DFT results

Ca2CrSbO6 (space group P21/c) was studied in r2SCAN+U, where its theoretical bandgap equals 2.27 eV. Pt3InH (space group Pm-3m, #221) was studied in DFT (r2SCAN), where its theoretical density equals 17.14 g cm⁻³, its energy above the convex hull of competing phases equals 57 meV per atom and its DOS at EF equals 0.16 per eV per atom. Within DFT (r2SCAN), ordered BSe0.5S0.5 (space group R-3m, #166) is found to have a magnetic moment per atom of 0.00 Bohr magnetons per atom. Within r2SCAN+rVV10, NaAgSe (space group P4/nmm, #129) is found to have an electron effective mass m* of 0.13 mₑ. MgCoSb (space group F-43m) was studied in DFT (r2SCAN), where its mean atomic volume equals 18.3 Å³ per atom. LiCuZrS3 (space group P21/m) was studied in r2SCAN, of the electrons alone, at long wavelengths, where its birefringence equals 0.595 and its index of refraction equals 2.741. Within r2SCAN+rVV10, CsNaS (space group P4/nmm, #129) is found to have a magnetic moment per atom of 0.00 Bohr magnetons per atom. Within r2SCAN+rVV10, CsMgBi (space group P4/nmm, #129) is found to have a mean atomic volume of 37.5 Å³ per atom. Within r2SCAN+rVV10, SnCl2·H2O (space group P212121) is found to have a K0 of 15 GPa. Within r2SCAN+rVV10, AgAlCl4 (space group I-4) is found to have a theoretical density of 2.88 g cm⁻³ and an atomisation energy per atom of 3.48 eV per atom. Within hybrid DFT (HSE06), Cs2Li2TiO4 (space group P-1) is found to have a total (electronic + ionic) dielectric constant of 10.5. ordered K0.5Na0.5Br (space group R-3m, #166) was studied in the Bethe-Salpeter equation (on r2SCAN's bands), where its Bethe-Salpeter binding energy Eb of the first singlet exciton equals 0.783 eV, its splitting between the lowest singlet and the lowest bright exciton equals 0.000 meV and its offset above S1 of the lowest singlet exciton that is not optically dark equals 0.000 meV. K3Na3(NO2)Br5 (space group P1) was studied in DFT (r2SCAN), where its theoretical density equals 2.83 g cm⁻³ and its energy above the convex hull of competing phases equals 32 meV per atom. Within hybrid DFT (HSE06), Hg2SiTe4 (space group I-4, #82) is found to have a mean atomic volume of 32.9 Å³ per atom. Within r2SCAN+rVV10, Mg5Hg4Sb (space group P4/mmm, #123) is found to have a solar absorptivity of a planar surface of 12 %, a −Re(ε)/Im(ε) at a wavelength of 633 nm of 3.01, a reflectivity at 633 nm of 89 %, a daylight transmittance at a film thickness of 10 nm of 31 % and a reflectance difference between polarizations at 633 nm of 15 points. In experiments on LaY (phase not stated), the superconducting temperature is 1.7 K. LaY (space group I41/amd) was studied in isotropic Eliashberg theory in PBEsol, where its Tc (isotropic Migdal–Eliashberg) equals 9.7 K. Within DFT (LDA), WRu2B5 (space group P-6m2, #187) is found to have an absorption length at 30.4 nm (TDDFT) of 23.3 nm, an absorption length at 58.4 nm (TDDFT) of 5.4 nm, a R(30.4 nm) from TDDFT of 0.94 % and a R(58.4 nm) from TDDFT of 41.9 %. Within G₀W₀@r2SCAN, KYS2 (space group R-3m, #166) is found to have a smallest vertical quasi-particle gap at the G₀W₀ level with an r²SCAN reference of 4.91 eV and an offset of the smallest direct gap above the band gap in G0W0 starting from r2SCAN of 0.79 eV. Within DFT (r2SCAN), MnZn2As2 (space group P-3m1) is found to have an E_form of -0.25 eV per atom. Within DFT (r2SCAN), La2B3N3 (space group P-62m, #189) is found to have a theoretical density of 5.15 g cm⁻³, an energy above the convex hull of competing phases of 475 meV per atom and a DOS at EF of 0.42 per eV per atom. Within r2SCAN+rVV10, CsW4S8 (space group P-1, #2) is found to have a maximum-to-median ratio of the three principal plasma frequencies of 6.5. PbCdCl4 (space group I41/a) was studied in r2SCAN+rVV10, where its frequency of the lowest-lying optic mode at the zone centre equals 33 cm^-1, its wavenumber of the highest vibrational mode at the Brillouin zone center with TO–LO splitting equals 272 cm^-1 and its average frequency ω_avg of the polar lattice vibrations equals 52 cm^-1. Experiment gives B2O3 (P3121) a volume of 9.05 Å³/atom (diffraction). Within r2SCAN+rVV10, boron oxide (space group P41212, #92) is found to have a mean atomic volume of 13.7 Å³ per atom. Lu2Mg3Pd5 (space group R-3m, #166) was studied in DFT (r2SCAN), where its magnetic moment per atom equals 0.00 Bohr magnetons per atom.